DFT results

InScO$_{3}$ [R3m, rhombohedral]
functional: r²SCAN
lattice constant a: 3.437 Å
lattice constant c: 18.94 Å
density: 5.343 g/cm³
mean distance to the nearest neighbour: 2.088 Å
shortest distance between two atoms: 1.985 Å

PdPtSb$_{2}$ [P$\bar{3}$m1, trigonal], tin atom occupying an antimony lattice site (Sn$_\text{Sb}$), 1/18 substitution
functional: r²SCAN
lattice constant a: 4.131 Å
lattice constant c: 5.615 Å
mean distance from the doped site to its 6 nearest neighbours: 2.765 Å
change in volume per atom: -0.152 %

Pd$_{5}$Au$_{2}$Zn$_{2}$ [C2/m, monoclinic]
functional: r²SCAN
lattice constant a: 11.98 Å
lattice constant b: 4.014 Å
lattice constant c: 6.006 Å
density: 12.88 g/cm³
mean distance to the nearest neighbour: 2.659 Å
β of the conventional cell: 109.3 °

Nb$_{6}$InS$_{8}$ [P3, trigonal], selenium atom occupying a sulfur lattice site (Se$_\text{S}$) (site 4 of 4), 6.25% Se doping
functional: GGA-PBEsol
lattice constant a: 9.571 Å
lattice constant c: 3.344 Å
mean distance from the doped site to its 4 nearest neighbours: 2.614 Å
change in volume per atom: 0.611 %

Sn6Ge5Si [P3m1]
functional: r²SCAN
lattice constant a: 4.304 Å
lattice constant c: 21.44 Å

Cs$_{2}$LiBiCl$_{6}$ [Fm$\bar{3}$m, cubic], arsenic atom occupying a bismuth lattice site (As$_\text{Bi}$), 1/4 substitution
functional: r²SCAN
lattice constant a: 10.54 Å
mean distance from the doped site to its 6 nearest neighbours: 2.522 Å
change in volume per atom: -1.286 %

LiCaUF8 [I-4], Mo substituting for U, 1 in 4
functional: GGA-PBEsol
lattice constant a: 5.202 Å
lattice constant c: 10.69 Å
mean distance from the doped site to its 8 nearest neighbours: 1.999 Å
change in volume per atom: -3.126 %

V$_{5}$W$_{2}$Cr [I4/mmm, tetragonal]
functional: r²SCAN
lattice constant a: 4.269 Å
lattice constant c: 11.95 Å
density: 10.29 g/cm³
mean distance to the nearest neighbour: 2.587 Å
shortest distance between two atoms: 2.574 Å

YSeF (yttrium fluoroselenide) [P2$_{1}$/m, monoclinic]
functional: r²SCAN
lattice constant a: 9.983 Å
lattice constant b: 4.086 Å
lattice constant c: 13.03 Å
β of the conventional cell: 104.7 °
lab value: a = 9.962 Å (X-ray diffraction, on the paper's own axes)

Zr$_{5}$Ge$_{3}$ [P6$_{3}$/mcm, hexagonal], chromium atom occupying a germanium lattice site (Cr$_\text{Ge}$), 16.7% Cr doping
functional: r²SCAN
lattice constant a: 8.051 Å
lattice constant c: 5.660 Å
mean distance from the doped site to its 11 nearest neighbours: 2.913 Å
change in volume per atom: -0.170 %

WTi$_{2}$O$_{6}$ [P$\bar{3}$1m, trigonal]
functional: r²SCAN
lattice constant a: 4.975 Å
lattice constant c: 4.393 Å
density: 6.623 g/cm³
mean distance to the nearest neighbour: 1.979 Å
shortest distance between two atoms: 1.975 Å

Ir$_{2}$Si [Fm$\bar{3}$m, cubic], arsenic atom occupying a silicon lattice site (As$_\text{Si}$), 1/8 substitution
functional: r²SCAN
lattice constant a: 5.625 Å
mean distance from the doped site to its 8 nearest neighbours: 2.461 Å
change in volume per atom: 0.806 %

Sn$_{5}$Si$_{3}$Ge$_{8}$ [Pm, monoclinic], phosphorus atom occupying a germanium lattice site (P$_\text{Ge}$) (site 2 of 8), 6.25% P doping
functional: r²SCAN
lattice constant a: 7.180 Å
lattice constant b: 4.189 Å
lattice constant c: 13.68 Å
mean distance from the doped site to its 4 nearest neighbours: 2.528 Å
change in volume per atom: -0.311 %

ScSi$_{2}$TaO$_{8}$ [I$\bar{4}$, tetragonal], aluminum atom occupying a scandium lattice site (Al$_\text{Sc}$), 1/4 substitution
functional: r²SCAN
lattice constant a: 4.634 Å
lattice constant c: 10.36 Å
mean distance from the doped site to its 8 nearest neighbours: 2.126 Å
change in volume per atom: -1.198 %

TaRuNiCu [Pmmm, orthorhombic], titanium atom occupying a tantalum lattice site (Ti$_\text{Ta}$), 1/8 substitution
functional: r²SCAN
lattice constant a: 3.500 Å
lattice constant b: 3.773 Å
lattice constant c: 3.969 Å
mean distance from the doped site to its 12 nearest neighbours: 2.644 Å
change in volume per atom: -0.568 %

AcBr$_{2}$I [Cmcm, orthorhombic]
functional: HSE
lattice constant a: 4.695 Å
lattice constant b: 12.60 Å
lattice constant c: 9.522 Å
density: 6.056 g/cm³
mean distance to the nearest neighbour: 3.223 Å
shortest distance between two atoms: 3.173 Å

Co5PdNi6 [Cmmm]
functional: r²SCAN
lattice constant a: 3.496 Å
lattice constant b: 10.46 Å
lattice constant c: 7.239 Å
density: 9.454 g/cm³
mean distance to the nearest neighbour: 2.438 Å
shortest distance between two atoms: 2.321 Å

AuCu$_{2}$SiS$_{4}$ [I$\bar{4}$2m, tetragonal]
functional: r²SCAN
lattice constant a: 5.422 Å
lattice constant c: 10.09 Å
density: 5.380 g/cm³
mean distance to the nearest neighbour: 2.221 Å
shortest distance between two atoms: 2.142 Å

TaW$_{3}$S$_{4}$Se$_{4}$ [Cm, monoclinic], chlorine atom occupying a selenium lattice site (Cl$_\text{Se}$) (site 4 of 4), 1/8 substitution
functional: r2SCAN+D3(BJ)
lattice constant a: 25.36 Å
lattice constant b: 3.258 Å
lattice constant c: 5.644 Å
mean distance from the doped site to its 3 nearest neighbours: 2.507 Å
change in volume per atom: -0.826 %

Zr3O2 [R-3c]
functional: r²SCAN
lattice constant a: 5.605 Å
lattice constant c: 15.87 Å
density: 7.054 g/cm³
mean distance to the nearest neighbour: 2.257 Å
mean distance from O to its 6 nearest neighbours: 2.287 Å

InBiO4 [P2/c]
functional: HSE
lattice constant a: 4.913 Å
lattice constant b: 5.881 Å
lattice constant c: 5.372 Å

CaZrIr$_{2}$Al [I$\bar{4}$m2, tetragonal]
functional: r²SCAN
lattice constant a: 4.221 Å
lattice constant c: 11.34 Å
density: 8.920 g/cm³
mean distance to the nearest neighbour: 2.719 Å
shortest distance between two atoms: 2.549 Å

Rb2ZnPo2 [Ibam], Ga substituting for Zn, 1 in 6
functional: r²SCAN
lattice constant a: 7.723 Å
lattice constant b: 14.99 Å
lattice constant c: 7.312 Å
mean distance from the doped site to its 4 nearest neighbours: 2.923 Å
change in volume per atom: 0.952 %

MnAl (manganese aluminum) [Pm$\bar{3}$m, cubic], zinc atom occupying a manganese lattice site (Zn$_\text{Mn}$), 1/16 substitution
functional: r²SCAN
lattice constant a: 3.030 Å
mean distance from the doped site to its 8 nearest neighbours: 2.653 Å
change in volume per atom: -0.127 %

In$_{3}$Te$_{4}$ [R$\bar{3}$m, rhombohedral], cadmium atom occupying an indium lattice site (Cd$_\text{In}$) (site 1 of 2), 1/12 substitution
functional: r2SCAN+D3(BJ)
lattice constant a: 4.269 Å
lattice constant c: 41.05 Å
mean distance from the doped site to its 6 nearest neighbours: 3.013 Å
change in volume per atom: -0.244 %

Ta$_{3}$AlC$_{2}$ MAX phase, sodium atom occupying a tantalum lattice site (Na$_\text{Ta}$) (3-fold site), 1/24 substitution
functional: r²SCAN
lattice constant a: 3.104 Å
lattice constant c: 19.17 Å
mean distance from the doped site to its 3 nearest neighbours: 2.341 Å
change in volume per atom: 0.956 %

Ba2Pd6CuP [R-3m], Ag substituting for Cu, 1 in 4
functional: r²SCAN
lattice constant a: 6.888 Å
lattice constant c: 15.27 Å
mean distance from the doped site to its 6 nearest neighbours: 2.587 Å
change in volume per atom: 1.582 %

Lu2V2SeO7 [P1], far pair
functional: r²SCAN
lattice constant a: 6.967 Å
lattice constant b: 6.743 Å
lattice constant c: 7.633 Å
shortest distance between the two Se atoms: 4.304 Å

Mg$_{3}$Ir$_{2}$Ag [P4/mmm, tetragonal]
functional: r²SCAN
lattice constant a: 3.181 Å
lattice constant c: 9.296 Å
density: 9.976 g/cm³
mean distance to the nearest neighbour: 2.689 Å
shortest distance between two atoms: 2.644 Å

NaTi5Se8 [C2/m]
functional: r²SCAN
lattice constant a: 19.00 Å
lattice constant b: 3.597 Å
lattice constant c: 9.025 Å

GeCu$_{2}$O$_{4}$ [Fddd, orthorhombic], tellurium atom occupying a germanium lattice site (Te$_\text{Ge}$), 1/4 substitution
functional: GGA-PBEsol
remark: not the ground state
lattice constant a: 7.995 Å
lattice constant b: 7.807 Å
lattice constant c: 10.18 Å
mean distance from the doped site to its 4 nearest neighbours: 2.032 Å
change in volume per atom: 3.428 %

wurtz-stannite Ag$_{2}$CdGeS$_{4}$
functional: HSE
lattice constant a: 7.833 Å
lattice constant b: 7.137 Å
lattice constant c: 6.663 Å